Task: estimate the SevenNet-0 (machine-learned potential) result for FePtNi6 [P4/mmm] (-1.5% uniaxial strain along [001]).
Answer: elastic strain energy 0.563 meV/atom and uniaxial stress σ (positive in tension) -0.987 GPa

Q: What does PBEsol+D3(BJ) give for face-centered cubic magnesium metal?
A: The atomic volume is 21.4 Å^3/atom.
As measured, Mg (P63/mmc) has a volume of 23.24 Å³/atom (diffraction).

Task: estimate the DFT (PBEsol) result for HgSc₂S₄ [#111] (remark: doubtful: it includes the strain energy of another functional's geometry).
Answer: formation energy -1.21 eV/atom

Q: What does DFT (PBEsol) give for a sheet of Sn3PbS2Se2 (+1.5% biaxial strain in its plane)?
A: The calculated direct band gap is 1.169 eV.

Task: estimate the MACE-MPA-0 (machine-learned potential) result for HfSiC2 [P3m1] (-1% uniaxial strain along [0001]) (remark: doubtful: it relaxed to a cell whose proportions differ from the given one's by over 8%).
Answer: atomic volume 13.0 Å^3/atom

Q: What does optB88-vdW give for SrCaPb2O6 [I-42m] (on the lattice of SrCaSn2O6)?
A: The hole effective mass m_h* harmonically averaged over directions is 0.651 m₀.

Q: What does revPBE give for Ni₄MgSi [#187] (external pressure of 10 GPa)?
A: The electronic density of states near the Fermi level (within about 0.2 eV) is 0.623 states/eV per atom.

Q: What does DFT (PBE) give for Y₂Sc₂AlN₅ [#160] (remark: doubtful: it includes the strain energy of another functional's geometry)?
A: The formation energy is -1.63 eV/atom.

Q: What does DFT (PBE) give for Hf₄CoSb₂ [#140]?
A: The unit-cell parameter a is 10.87 Å and the c-axis length is 5.139 Å.

Task: estimate the DFT (PBEsol) result for KLaHf₂O₆ [#121].
Answer: formation energy -3.29 eV/atom

Task: estimate the MACE-MPA-0 (machine-learned potential) result for YAuAl [#216].
Answer: polycrystalline longitudinal sound velocity 3.604 km/s, polycrystalline transverse sound velocity 1.716 km/s and Debye characteristic temperature from elastic data 197.9 K

Task: estimate the PBE0@PBE result for an ultrathin sheet of antimony(III) sulfide (ε_biax = +1.5% in plane).
Answer: ionisation energy 6.07 eV

Q: What does GFN1-xTB (tight binding) give for Si₇C [#156] (uniaxial strain ε = -1.6% along [112̄0]) (remark: doubtful: this method may have relaxed the cell to another structure than the given one)?
A: The Fermi-level density of states is 0.026 states/eV per atom, the elastic strain energy is -8.953 meV/atom and the uniaxial stress σ (positive in tension) is 1.471 GPa.

Q: What does DFT-LDA give for Fe₃Ni₄Pt [#139]?
A: The atomic volume is 11.0 Å^3/atom.

Task: estimate the PET-OMat-S (machine-learned potential) result for LuOs₂Si₂ [#139] (ε_biax = +1.5% in the (100) plane).
Answer: atomic volume 16.8 Å^3/atom

Task: estimate the PET-OMat-S (machine-learned potential) result for NbP [I41md].
Answer: elastic stiffness coefficient c44 110.1 GPa, polycrystalline Poisson's ratio ν (Hill average) 0.252, polycrystalline longitudinal sound velocity 7.123 km/s, polycrystalline transverse sound velocity 4.101 km/s and Debye characteristic temperature from elastic data 536.3 K
When it is measured, the C44 is 109 GPa (tetragonal non-centrosymmetric, single crystal, 77 K, ultrasound pulse-echo).

Task: estimate the DFT (PBE) result for Na₃PSe₃ [#198].
Answer: calculated bandgap 2.11 eV

Task: estimate the rev-vdW-DF2 result for MoPtSe₄ [#12].
Answer: calculated bandgap 0.00 eV

Task: estimate the SCAN result for hafnium orthosilicate [#109] (remark: doubtful: the result may have an error that comes from the set-up or the analysis).
Answer: effective mass of electrons 0.76 m₀

Task: estimate the rev-vdW-DF2 result for TiPtTe₄ [#10].
Answer: formation energy -0.45 eV/atom

Task: estimate the PBE+D3 result for Mg₁₀TlGa [#5] (ε_biax = -4.5% in the (001) plane).
Answer: electronic density of states near the Fermi level (within about 0.4 eV) 0.387 states/eV per atom

Task: estimate the DFT-LDA result for platinum silicide [#216].
Answer: electronic density of states near the Fermi level (within about 0.2 eV) 0.392 states/eV per atom, average electron speed at the Fermi level 9.729 10⁵ m/s and energy relative to the Pnma phase 431.5 meV/atom

Q: What does DFT (PBE) give for Ga₄P₂AsSb [#25] (ε_biax = -1% in the (100) plane)?
A: The calculated direct band gap is 0.356 eV.

Task: estimate the HSE06@PBE result for MgZnO₂ [#51] (ε_biax = +1% in the (100) plane).
Answer: calculated direct band gap 4.003 eV
Experimentally, MgZnO2 (alloy, P63mc) has a band gap of 4.5 eV (film).